Computed values

compound & symmetry & system & theory & average volume per atom [Å3/atom] & measured \\
\hline
half-Heusler MgPtSb & - & - & LAK & 21.3 & - \\
GaBP2 & P3m1 & - & DFT-PBEsol & 15.6 & - \\
germanium dioxide (GeO$_{2}$) & #225 & - & MACE-MPA-0 (machine-learned potential) & 9.3 & GeO2 (P42/mnm): volume = 9.20 Å³/atom (diffraction) \\
NbW & Pm-3m & - & LAK & 17.5 & - \\
potassium tetrafluorobromate (KBrF$_{4}$) & #140 & - & optB88-vdW & 17.7 & volume = 17.61 Å³/atom (diffraction) \\
zinc blende ZnS & - & - & PET-OMat-S (machine-learned potential) & 20.2 & volume = 19.09 Å³/atom (diffraction) \\
LiCu$_{2}$Ge & #225 & - & DFT-r2SCAN & 12.4 & volume = 12.78 Å³/atom (diffraction) \\
hexagonal diamond silicon & #194 & - & SCC-DFTB (tight binding) & 20.4 & Si (Fd-3m): volume = 20.02 Å³/atom (298 K, diffraction) \\
MgZnO2 & R-3m & -0.75% biaxial strain in the (11-20) plane & DFT-PBEsol & 9.4 & - \\
Al2GaP2As & I-4m2 & - & GFN1-xTB (tight binding) & 21.8 & - \\
TiSiC$_{2}$ & #156 & uniaxial strain ∥ [0001]: +1% & DFT-PBEsol & 11.5 & - \\
berndtite (tin disulfide) & #164 & -0.5% equibiaxial strain in (0001) & r2SCAN+D3(BJ) & 22.7 & - \\
gamma-TiCu & - & +2% equibiaxial strain in (001) & EAM (force field) & 15.0 & unstrained TiCu (P4/nmm): volume = 14.22 Å³/atom (diffraction) \\
antifluorite potassium sulfide & - & - & DFT-PBEsol & 32.6 & volume = 33.65 Å³/atom (diffraction) \\
MgZnSSe & #156 & - & MS2 & 22.8 & - \\
In$_{2}$NP & #115 & - & DFT (LDA) & 19.3 & - \\
AuAg$_{2}$In & #156 & - & RPBE & 20.3 & - \\
epsilon-zirconium dihydride & #139 & - & DFT (LDA) & 8.8 & volume = 9.25 Å³/atom (diffraction) \\
zinc-blende GaAs & F-43m & -3% biaxial strain in the (111) plane & PET-OMat-S (machine-learned potential) & 22.7 & unstrained GaAs (F-43m): volume = 22.59 Å³/atom (diffraction) \\
alpha-tantalum hemicarbide & - & - & DFT-PBEsol & 13.6 & volume = 13.77 Å³/atom (293 K, diffraction) \\
TaInS$_{2}$ & #187 & - & DFT-r2SCAN & 20.9 & - \\
VW$_{3}$N$_{4}$ & #187 & - & DFT-r2SCAN & 9.8 & - \\
cubic potassium tantalate & - & 5 GPa & LAK & 12.6 & KTaO3 (Pm-3m) at ambient pressure: volume = 12.69 Å³/atom (298 K, diffraction) \\
RuCu & #187 & - & DFT-r2SCAN & 12.8 & - \\